When thallium antimony sulfide (TlSbS2) in #8 is calculated with r²SCAN, the volume is 26.3 Å³ per atom. Experimentally, TlSbS2 (P-1) has a volume of 26.66 Å³/atom (diffraction). When thallium tungstate (Tl2WO4) in #5 is calculated with r²SCAN, the volume is 19.7 Å³ per atom. When beta-indium monoselenide is calculated with strained cells' stresses (r2SCAN+rVV10), the longitudinal modulus, as AMSET was given it is 48 GPa. We ran r²SCAN on La3GaO6 in #36 and found that its density is 6.12 g/cm³, its energy above competing phases is -6 meV/atom and its cohesive energy is 6.51 eV/atom.